r2SCAN gives Mn3Pd2Au3 in P-62m an atomic volume of 16 A^3/atom.
r2SCAN+rVV10 predicts that Zn(BF4)2 in C2/m has an atomic volume of 11 A^3/atom.
r2SCAN gives Ga2 Hf2 Sc1 in P4/mbm an atomic volume of 19 A^3/atom.
r2SCAN predicts that S8 Sc5 Zn1 in F-43m has an atomic volume of 21 A^3/atom.
r2SCAN predicts that Ba9 N12 Ta2 in P-1 has an atomic volume of 21 A^3/atom.
r2SCAN gives Au1 Nb3 Ta6 in P2_1/m an atomic volume of 18 A^3/atom.
r2SCAN+rVV10 gives Br4 I2 Rb2 Se1 in I4/m an atomic volume of 35 A^3/atom.
r2SCAN predicts that Fe1 Zn3 in P6_3/mmc has an atomic volume of 13 A^3/atom.
r2SCAN gives Al3 Pt1 Y1 in P2_1/m an atomic volume of 19 A^3/atom.
r2SCAN gives Ba3Ag3Zn in C2/m an atomic volume of 33 A^3/atom.
r2SCAN gives CaNi5Si3 in Cmcm an atomic volume of 14 A^3/atom.
r2SCAN gives Pr3Tl in Pm-3m an atomic volume of 32 A^3/atom. In the lab, Pr3Tl (Pm-3m) shows a volume of 29.88 Å³/atom (diffraction).